Calculated properties

According to WC, CaF2 [Fm-3m] has a computed bandgap energy of 7.29 eV. In experiments on it, the band gap is 11.8 eV (indirect).
According to HSE06@PBE, ordered Mg0.5Zn0.5O [#115] ((100) in-plane biaxial strain of +0.8%) has a computed bandgap energy of 3.67 eV. When Mg0.5Zn0.5O (alloy, P63mc) is measured, the band gap is 4.5 eV (film).